Computed values

Crystal	Space group	System	Functional	Volume [Å3/atom]	lab value
FeI₄K	#2	-	r2SCAN+rVV10	43.5	-
Br₄FePb	#12	-	r2SCAN+U+rVV10	30.5	-
Na2BaMg(PO4)2	P-3	-	r²SCAN	12.1	volume = 12.17 Å³/atom (diffraction)
cesium hexafluorobismuthate	#148	-	PBE0	30.9	-
BaBi4O6Br2	I4/mmm	-	r2SCAN+rVV10	19.6	-
B₆Cr₂La	#71	-	PBE	9.6	-
Cs₂F₆Te	#156	-	r²SCAN	20.3	-
FFeH₂O₂	#9	-	r2SCAN+U	9.0	-
F₆K₂NiPt	#83	-	r2SCAN+U	14.5	-
CaCd₂MnTe₄	#31	-	r2SCAN+rVV10	35.8	-
ClCoH₄Mn₂	#107	-	r2SCAN+rVV10	12.8	-
Hg₃S₄Tl₂	#156	-	r2SCAN+rVV10	26.7	Hg3S4Tl2 (C2/c): volume = 25.07 Å³/atom (293 K, diffraction)
F₈HgLa₂	#71	-	r²SCAN	13.1	-
InKTe₂	#140	-	r2SCAN+rVV10	33.9	volume = 33.53 Å³/atom (diffraction)
BaMg2Sb2	P-3m1	-	r²SCAN	32.5	volume = 31.92 Å³/atom (diffraction)
Cs2NiAs2	Cmcm	-	PBE	33.5	-
O₃PbRb₂	#63	-	PBE	21.4	O3PbRb2 (Cmc21): volume = 20.34 Å³/atom (diffraction)
Lu₂P₄Y₃	#166	-	r2SCAN+rVV10	23.6	-
Cl₂Pd₃S₄	#12	-	rev-vdW-DF2	20.2	-
Sc4N2S3	C2/m	-	r²SCAN	17.4	-
KNaMn2O4	Pm	-	r2SCAN+U+rVV10	12.1	-
PtSc₄Si₄	#12	-	r²SCAN	17.5	-
AsCsS₂	#9	-	r²SCAN	35.2	-
Cl₃SbSr₃	#221	-	HSEsol	34.4	-
TiOTe	P4/nmm	-	r2SCAN+rVV10	17.8	-
RbCN	R3m	-	r²SCAN	21.8	-
As₂Co₃Mo₃P	#189	-	PBE	13.0	-
Br₆InLuRb₂	#14	-	r2SCAN+rVV10	35.8	-
MgO	Fm-3m	-	r²SCAN	9.3	volume = 9.34 Å³/atom (diffraction)
LiAuI3Cl	Pc	no spin	r2SCAN+rVV10	30.8	-
Pd₂PtRb₆	#164	-	PBE	44.9	-
Li₂LuTe₄Y	#164	-	r2SCAN+rVV10	27.7	-